Calculated properties

We ran HSE06@PBE on the (100) surface of GaAlN2 (Pca21) (13.6 Å film) and found that its theoretical band gap is 3.5 eV.
When the (001) face of Tl₂CdGeS₄ (I4̄2m, tetragonal) (13.0 Å thick layer) is calculated with DFT-LDA, the theoretical band gap is 0.0 eV.
We ran DFT (r2SCAN) on RhAgP₂O₈ (C2/m, monoclinic) and found that its theoretical band gap is 0.0 eV.
We ran DD-r²SCANH on CsLiGeF₆ (C2, monoclinic) and found that its theoretical band gap is 12.2 eV.
We ran hybrid DFT (HSE06) on the (001) face of V₃WCr (C2/m, monoclinic) (11.7 Å thick layer) and found that its theoretical band gap is 0.0 eV.
When the (100) face of Sc₄CS₃ (I4/mmm, tetragonal) (5.0 Å thick layer) is calculated with HISS, the theoretical band gap is 0.0 eV.
When KYTe₄ (P4/nbm, tetragonal) is calculated with sX-LDA, the theoretical band gap is 0.4 eV.
When TaNb₂MoW₁₂ (Fmmm, orthorhombic) is calculated with hybrid DFT (HSE06), the theoretical band gap is 0.0 eV.
When Ir₂Pt (Cmcm, orthorhombic) is calculated with HSE12s, the theoretical band gap is 0.0 eV.
We ran DFT (PBEsol) on the (0001) surface of YPt2Pd3 (R-3m) (21.1 Å film) and found that its theoretical band gap is 0.0 eV.
When the (110) face of Y₄HfN₅ (I4/m, tetragonal) (16.0 Å thick layer) is calculated with DFT-LDA, the theoretical band gap is 0.0 eV.
When the (111) face of bcc strontium (5.4 Å thick layer) is calculated with DFT (r2SCAN), the theoretical band gap is 0.0 eV. In the lab, bulk Sr (phase not stated) shows a band gap of 0 eV (metallic, no gap).
We ran HSEsol+SOC on the (010) face of LaNbO₄ (lanthanum niobate) (P2/c, monoclinic) (17.0 Å thick layer) and found that its theoretical band gap is 5.0 eV. When bulk LaNbO4 (monoclinic fergusonite, C2/c) is measured, the band gap is 4.35 eV (powder, UV-vis diffuse reflectance).
We ran PBEsol+D3(BJ) on SrSnS₂ (P2₁/m, monoclinic) and found that its theoretical band gap is 0.6 eV.
We ran MS0 on Zr₂SnGe (Pmc2₁, orthorhombic) and found that its theoretical band gap is 0.0 eV.
We ran vdW-DF3-opt2 on the (112̄0) face of InGa₄Bi (P6/mmm, hexagonal) (4.7 Å thick layer) and found that its theoretical band gap is 0.0 eV.
We ran HSE12s on the (100) face of NiTa₂O₆ (nickel tantalate) (P4₂/mnm, tetragonal) (4.7 Å thick layer) and found that its theoretical band gap is 4.7 eV.
When KNa₃H₄ (Pm3̄m, cubic) is calculated with GW (G0W0 from PBE), the theoretical band gap is 5.2 eV.
We ran SOGGA on the (010) face of AgTeI (C2/m, monoclinic) (4.2 Å thick layer) and found that its theoretical band gap is 0.3 eV.
When Hg₂Zn₃SeS₃Te (Pm, monoclinic) is calculated with mBJ, the theoretical band gap is 0.6 eV.
When the (100) face of Hf₄Ru₃Ir (I4/mmm, tetragonal) (9.1 Å thick layer) is calculated with hybrid DFT (HSE06), the theoretical band gap is 0.0 eV.
We ran hybrid DFT (HSE06) on the (110) surface of Zn3S2Se (Cmc21) (7.6 Å film) and found that its theoretical band gap is 3.6 eV.
When Ti2TaCo3 (Imma) is calculated with DFT (PBEsol), the theoretical band gap is 0.0 eV.
We ran DD-r²SCANH on Ba₃SiS₅ (P4̄3m, cubic) and found that its theoretical band gap is 4.7 eV.